Compound  Symmetry  Case  Functional  Result  experimental value
V3MnP3  C2/m, monoclinic  -  DFT-PBE  net magnetization 0.00 μB/atom  -
TaP  I41md  -  PET-MAD-S 1.6 (machine-learned potential)  bulk modulus B 169 GPa  bulk modulus 225 GPa (synchrotron XRD in a diamond anvil cell)
NbPO5  C2/c, monoclinic  -  DFT-r2SCAN  ρ 3.809 g/cm^3; average nearest-neighbor distance 1.640 angstrom; cell length a 7.461 angstrom; cell parameter along the b axis 7.388 angstrom; cell length c 7.414 angstrom; angle between the a and c axes of the conventional cell 119.5 °  -
ZrTi3Si3Ge  Pm, monoclinic  +1.5% (010) biaxial strain, out-of-plane dimension fixed  DFT-r2SCAN  mean density of states in a window of roughly ±0.2 eV centred on EF 0.289 states/eV per atom  -
WMoSe3Te  P3m1, trigonal  at a pressure of 1.5 GPa  PBE+D3(BJ)  theoretical energy gap 0.55 eV  -
NaLiSe2  P3m1, trigonal  -  HSEsol  theoretical energy gap 1.17 eV  -
TiSi  Fm-3m, cubic  -  DFT-r2SCAN  bulk modulus B 120 GPa  -
Ba2RuSnO6  Fm-3m, cubic  -  DFT-PBE  enthalpy of formation -1.91 eV/atom  -
CuInO2  Pna21, orthorhombic  -  DFT-HSE06  theoretical direct gap Eg,dir 1.608 eV  -
Sc2Ge2Te5  P-3m1, trigonal  (0001) biaxial strain, ε = -1.5%  rev-vdW-DF2  cell length a 4.106 angstrom; cell length c 17.25 angstrom; ρ 5.758 g/cm^3; average nearest-neighbor distance 2.901 angstrom; shortest Sc–neighbor distance in the first coordination shell 2.831 angstrom; longest Sc–neighbour distance in the first coordination sphere 3.048 angstrom  -
Pb2BiTaO6  Pmm2, orthorhombic  at a pressure of 3 GPa  rev-vdW-DF2  CBM effective mass 0.50 mₑ  -
GeSn8C  Imm2  -  DFT-PBE  cell volume per atom 30.7 Å3/atom  -